First-principles data

At the DFT (r2SCAN) level, orthorhombic Sr₃Zn₂Al [Pnma] shows a principal EFG component V_zz at the Al site of -1.67 ×10²¹ V/m², an asymmetry parameter η of the Al EFG tensor of 0.48, a magnitude of the Al quadrupole coupling constant of 5.91 MHz and a highest Al NQR frequency of 1.70 MHz.

According to DFT (r2SCAN), tetragonal CaRhSn₃ [I4mm] has a principal EFG component V_zz at the Ca site of 0.60 ×10²¹ V/m², an asymmetry parameter η of the Ca EFG tensor of 0.00, a magnitude of the Ca quadrupole coupling constant of 0.588 MHz, a highest Ca NQR frequency of 0.126 MHz, a principal EFG component V_zz at the Rh site of -0.39 ×10²¹ V/m² and an asymmetry parameter η of the Rh EFG tensor of 0.00.

According to DFT (r2SCAN), tetragonal La₂MnZnC [P4/mmm] has a principal EFG component V_zz at the C site of -1.59 ×10²¹ V/m² and an asymmetry parameter η of the C EFG tensor of 0.00.

At the DFT (r2SCAN) level, tetragonal CdZnGe₂As₄ [I4̄] shows a principal EFG component V_zz at the As site of -17.8 ×10²¹ V/m², an asymmetry parameter η of the As EFG tensor of 0.74, a magnitude of the As quadrupole coupling constant of 134 MHz and a highest As NQR frequency of 72.7 MHz.

At the DFT (r2SCAN) level, orthorhombic La₂Ni₂In [Pbam] shows a principal EFG component V_zz at the In site of -6.28 ×10²¹ V/m², an asymmetry parameter η of the In EFG tensor of 0.99, a magnitude of the In quadrupole coupling constant of 117 MHz and a highest In NQR frequency of 17.9 MHz.

At the DFT (r2SCAN) level, orthorhombic LaAlO₃ [Imma] shows a principal EFG component V_zz at the La site of -2.76 ×10²¹ V/m², an asymmetry parameter η of the La EFG tensor of 0.69, a magnitude of the La quadrupole coupling constant of 13.8 MHz, a highest La NQR frequency of 2.80 MHz, a principal EFG component V_zz at the Al site of 0.039 ×10²¹ V/m² and an asymmetry parameter η of the Al EFG tensor of 0.86. Measurements on LaAlO3 (R-3c) find a quadrupole coupling of 7.1 MHz (for La, give or take 0.4, for ¹³⁹La, by nuclear magnetic resonance, on a powder).

At the r²SCAN+rVV10 level, Cs2CeI4Cl2 [C2/m] shows a principal EFG component V_zz at the Cs site of -1.91 ×10²¹ V/m², an asymmetry parameter η of the Cs EFG tensor of 0.78, a magnitude of the Cs quadrupole coupling constant of 0.158 MHz, a highest Cs NQR frequency of 0.032 MHz, a principal EFG component V_zz at the Ce site of -12.6 ×10²¹ V/m² and an asymmetry parameter η of the Ce EFG tensor of 0.17.

At the DFT (r2SCAN) level, trigonal AgZnIrF₆ [P3̄1c] shows a principal EFG component V_zz at the Ag site of -2.11 ×10²¹ V/m², an asymmetry parameter η of the Ag EFG tensor of 0.00, a principal EFG component V_zz at the Zn site of 2.83 ×10²¹ V/m², an asymmetry parameter η of the Zn EFG tensor of 0.00, a magnitude of the Zn quadrupole coupling constant of 8.34 MHz and a highest Zn NQR frequency of 2.50 MHz.